Simulation summary

CoP2 (cobalt diphosphide) in #14 | B3LYP | a-axis length: 5.593 Å | cell parameter along the b axis: 5.601 Å | cell length c: 5.644 Å | angle β between lattice vectors a and c: 114.68 °; vs experiment: a = 5.55, b = 5.54, c = 5.61 Å (powder, on the paper's own axes)
Ba2RbP5O15 in #7 | HSE06+D3 | a-axis length: 8.629 Å | cell parameter along the b axis: 7.261 Å | cell length c: 13.796 Å | angle β between lattice vectors a and c: 128.36 °
orthorhombic perovskite samarium orthoferrite | PBE0 | a-axis length: 5.617 Å | cell parameter along the b axis: 7.693 Å | cell length c: 5.373 Å; vs experiment: a = 5.402, b = 5.591, c = 7.711 Å (orthorhombic perovskite, 300 K, Pbnm setting, powder XRD, on the paper's own axes)
α-germanium | PBEsol | a-axis length: 5.676 Å; vs experiment: a = 5.646 Å (298 K)
NaGe3P3 in #26 | r2SCAN+D4 | a-axis length: 3.619 Å | cell parameter along the b axis: 8.332 Å | cell length c: 10.374 Å; vs experiment: a = 3.628, b = 8.407, c = 10.332 Å (93 K, diffraction, on the paper's own axes)
1T-titanium ditelluride in #164 | r2SCANh | a-axis length: 3.807 Å | cell length c: 6.924 Å; vs experiment: a = 3.77, c = 6.51 Å (CdI2 type (C6))
yellow indium(I) chloride | HSE06+D3 | a-axis length: 12.128 Å; vs experiment: a = 12.37 Å (cubic)
LiNO3 (lithium nitrate) in #167 | BLYP | a-axis length: 4.794 Å | cell length c: 15.641 Å; vs experiment: a = 4.692, c = 15.215 Å (single crystal, single-crystal X-ray diffraction)
Mo2S3 (molybdenum sesquisulfide) in #11 | r2SCAN+rVV10 | a-axis length: 6.107 Å | cell parameter along the b axis: 3.196 Å | cell length c: 8.648 Å | angle β between lattice vectors a and c: 102.53 °
CdNa2Ge2Se6 in #9 | r2SCAN+D4 | a-axis length: 7.588 Å | cell parameter along the b axis: 13.242 Å | cell length c: 12.168 Å | angle β between lattice vectors a and c: 98.50 °
tetragonal RhTi | r2SCAN+rVV10 | a-axis length: 2.936 Å | cell length c: 3.385 Å; vs experiment: a = 2.95, c = 3.36 Å (tetragonally distorted CsCl type)
NaBrO3 (sodium bromate) in #198 | RPBE | a-axis length: 7.059 Å; vs experiment: a = 6.703 Å (cubic)
wurtzite copper hydride | revTPSS | a-axis length: 2.819 Å | cell length c: 4.526 Å; vs experiment: a = 2.89, c = 4.61 Å (wurtzite, X-ray and neutron diffraction)
LaOs2 in P63/mmc | PBE | a-axis length: 5.375 Å | cell length c: 9.292 Å; vs experiment: a = 5.419, c = 9.083 Å (MgZn2 type (C14))
wurtzite zinc sulfide | optB86b-vdW | a-axis length: 3.814 Å | cell length c: 6.264 Å; vs experiment: a = 3.823, c = 6.256 Å (wurtzite)
MgCu2SiS4 in #31 | AM05 | a-axis length: 7.540 Å | cell parameter along the b axis: 6.367 Å | cell length c: 6.140 Å; vs experiment: a = 7.563, b = 6.448, c = 6.179 Å (single crystal, single-crystal X-ray diffraction, on the paper's own axes)